CuNi2AsO6 (R3, #146) / DFT-HSE06 / maximum magnitude of the atomic-sphere moment μ(Ni): 1.70 μ_B / maximum magnitude of the atomic-sphere moment μ(Cu): 1.00 μ_B / maximum magnitude of the atomic-sphere moment μ(O): 0.20 μ_B
SrPdIO6 (C2) / DFT-HSE06 / maximum magnitude of the atomic-sphere moment μ(Pd): 0.57 μ_B / maximum magnitude of the atomic-sphere moment μ(O): 0.12 μ_B
Pd3GaO6 (Cmmm) / DFT-HSE06 / maximum magnitude of the atomic-sphere moment μ(Pd): 0.31 μ_B
FeCr2O4 (I41/amd) / DFT-HSE06 / maximum magnitude of the atomic-sphere moment μ(Fe): 3.33 μ_B / maximum magnitude of the atomic-sphere moment μ(Cr): 2.47 μ_B
Na2RaCoV2O8 (P-3, #147) / DFT-HSE06 / maximum magnitude of the atomic-sphere moment μ(Co): 2.64 μ_B
Co2NpBr8 (C2/m, #12) / DFT-HSE06 / maximum magnitude of the atomic-sphere moment μ(Np): 3.00 μ_B / maximum magnitude of the atomic-sphere moment μ(Co): 2.57 μ_B
Li6FeV(CO3)2(PO4)2 (Pm, #6) / DFT-HSE06 / maximum magnitude of the atomic-sphere moment μ(Fe): 3.45 μ_B / maximum magnitude of the atomic-sphere moment μ(V): 2.20 μ_B
Fe2SnBr6Cl2 (P-3) / DFT-HSE06 / maximum magnitude of the atomic-sphere moment μ(Fe): 3.83 μ_B / maximum magnitude of the atomic-sphere moment μ(Cl): 0.20 μ_B / maximum magnitude of the atomic-sphere moment μ(Br): 0.11 μ_B
CoV2O6 (C2/c) / DFT-HSE06 / maximum magnitude of the atomic-sphere moment μ(Co): 2.60 μ_B [lab value: CoV2O6 (C2/m): ordered moment = 4.77 μB (for Co, including a large orbital part, at 4 K, by neutron diffraction, on a powder)]
Ag2UO2(PO4)2 (C2/m, #12) / DFT-HSE06 / maximum magnitude of the atomic-sphere moment μ(Ag): 0.55 μ_B
CuSeO4 (Pnma) / DFT-HSE06 / maximum magnitude of the atomic-sphere moment μ(Cu): 0.79 μ_B [lab value: ordered moment = 0.9 μB (for Cu, give or take 0.1, at 7.2 K, by neutron diffraction, on a powder)]
TiPdGe (P63mc, #186) / DFT-HSE06 / maximum magnitude of the atomic-sphere moment μ(Ti): 0.49 μ_B
SrV(PO4)2 (C2/m, #12) / DFT-HSE06 / maximum magnitude of the atomic-sphere moment μ(V): 0.79 μ_B
Ba5IrBr5 (C2/m, #12) / DFT-HSE06 / maximum magnitude of the atomic-sphere moment μ(Ir): 0.20 μ_B
CsK2(CO3)2 (C2/m, #12) / DFT-HSE06 / maximum magnitude of the atomic-sphere moment μ(O): 0.12 μ_B
9R polytype of barium iridate (R-3m, #166) / DFT-HSE06 / maximum magnitude of the atomic-sphere moment μ(Ir): 0.37 μ_B / maximum magnitude of the atomic-sphere moment μ(O): 0.12 μ_B
CuC10N2H8Br4 (P-1) / DFT-HSE06 / maximum magnitude of the atomic-sphere moment μ(Cu): 0.61 μ_B
Sr2YMn3O8 (P4/mmm, #123) / DFT-HSE06 / maximum magnitude of the atomic-sphere moment μ(Mn): 3.55 μ_B
LaV(PO4)2 (C2) / DFT-HSE06 / maximum magnitude of the atomic-sphere moment μ(V): 1.51 μ_B
Mn2AsO6 (P321, #150) / DFT-HSE06 / maximum magnitude of the atomic-sphere moment μ(Mn): 3.40 μ_B
Li2CuO2 (lithium cuprate) (C2/m, #12) / DFT-HSE06 / maximum magnitude of the atomic-sphere moment μ(Cu): 0.70 μ_B / maximum magnitude of the atomic-sphere moment μ(O): 0.15 μ_B [lab value: Li2CuO2 (orthorhombic Immm): ordered moment = 0.96 μB (for Cu, powder neutron diffraction), ordered moment = 0.11 μB (single crystal, for O, 2 K, single-crystal neutron diffraction)]
KNaWCl6 (P-31c, #163) / DFT-HSE06 / maximum magnitude of the atomic-sphere moment μ(W): 1.24 μ_B
Cs2KCrCl6 (Fm-3m, #225) / DFT-HSE06 / maximum magnitude of the atomic-sphere moment μ(Cr): 2.76 μ_B
Na2InVBr6 (P1, #1) / DFT-HSE06 / maximum magnitude of the atomic-sphere moment μ(V): 1.87 μ_B
Sc6TeSe3 (P21/m) / DFT-HSE06 / maximum magnitude of the atomic-sphere moment μ(Sc): 0.23 μ_B
LiAgInF6 (P42nm, #102) / DFT-HSE06 / maximum magnitude of the atomic-sphere moment μ(Ag): 0.65 μ_B
Na2CaUCl8 (P2/m) / DFT-HSE06 / maximum magnitude of the atomic-sphere moment μ(U): 1.87 μ_B
Li2FeScO4 (Imma) / DFT-HSE06 / maximum magnitude of the atomic-sphere moment μ(Fe): 4.04 μ_B / maximum magnitude of the atomic-sphere moment μ(O): 0.22 μ_B
BiFeO3 (BFO) (R3m, #160) / DFT-HSE06 / maximum magnitude of the atomic-sphere moment μ(Fe): 3.93 μ_B [lab value: BiFeO3 (R3c): ordered moment = 3.9 μB (for Fe, give or take 0.2, including the spin that spreads onto neighbouring oxygen, at 5 K, by inelastic neutron scattering, on a single crystal)]
Mn2Ti3Nb(PO4)6 (R3, #146) / DFT-HSE06 / maximum magnitude of the atomic-sphere moment μ(Mn): 4.36 μ_B / maximum magnitude of the atomic-sphere moment μ(Ti): 0.71 μ_B
Fe2P2O7 (iron(II) pyrophosphate) (P21/c, #14) / DFT-HSE06 / maximum magnitude of the atomic-sphere moment μ(Fe): 3.52 μ_B
SrCuTeO5 (C2/c, #15) / DFT-HSE06 / maximum magnitude of the atomic-sphere moment μ(Cu): 0.76 μ_B